Calculated properties

With PBEsol, we obtain for Pt2ZnPb2 in P-3m1 a volume of 21 Å³ per atom.
Calculations on BaHfPb2O6 (barium hafnium lead oxide) in P4mm with optPBE-vdW yield a volume of 16 Å³ per atom.
Calculations on HfCo2Ga intermetallic in P4_2/mmc with PBEsol yield a density of states within about 0.4 eV of the Fermi level of 0.707 states/eV per atom, a spin polarisation near the Fermi level of 4.30 %, a largest spin moment on one atom of 0.414 μB, a magnetocrystalline anisotropy (positive for an easy axis) of 0.036 meV/atom, a magnetocrystalline anisotropy per volume (positive for an easy axis) of 0.441 MJ/m³ and an orbital moment of the most magnetic element of 0.017 μB.
In the lab, InP (P63mc) shows a = 4.142, c = 6.801 Å (nanostructure, X-ray diffraction). In the lab, unstrained InP (cubic -43m, F-43m) shows a density of 4787 kg/m³. With HSE06, we obtain for WZ InP (-0.8% biaxial strain in the (10-10) plane) a lattice constant c of 6.777 Å, a density of 4.766 g/cm³, a mean distance to the nearest neighbour of 2.543 Å, a shortest distance from P to its first shell of neighbours of 2.543 Å, a longest distance from P to its first shell of neighbours of 2.549 Å and a strain normal to the (10-10) plane of 0.571 %.
With MACE-MPA-0 (machine-learned potential), we obtain for Ga5Al3P8 in Amm2 (-3% uniaxial strain along [001], other dimensions held) an energy relative to the unstrained cell of 7.265 meV/atom and a uniaxial stress, positive in tension of -3.752 GPa.
Calculations on U2PdC2 (uranium palladium carbide) in I4/mmm with HSE06 yield a density of states within about 0.2 eV of the Fermi level of 0.303 states/eV per atom, a spin polarisation near the Fermi level of 73.20 % and a largest spin moment on one atom of 1.597 μB.
Calculations on K2SrCdSb2 (potassium strontium cadmium antimonide) in P-4m2 with LDA (remark: doubtful) yield a hole mass (harmonic mean over directions) of 0.262 m_e.
Calculations on hexagonal ZrO in P-62m with MACE-MPA-0 (machine-learned potential) yield an energy of formation of -2.5 eV per atom.
In the lab, BiS2 (monoclinic high-pressure phase, C2/m) shows a band gap of 1.1 eV (powder, UV-Vis-NIR spectroscopy). With HSE06+D3, we obtain for BiS2 (bismuth sulfide) in C2/m a computed band gap of 1.9 eV.
With r²SCAN, we obtain for Ag3Au3In2 intermetallic in C2 (+3% biaxial strain in the (001) plane) a volume of 19 Å³ per atom.
Calculations on BaZrN2 (barium zirconium nitride) in I-42d with r²SCAN yield an elastic Debye temperature of 290.5 K.
With HSE12s, we obtain for LuPt2Al intermetallic in Fm-3m a computed band gap of 0.0 eV.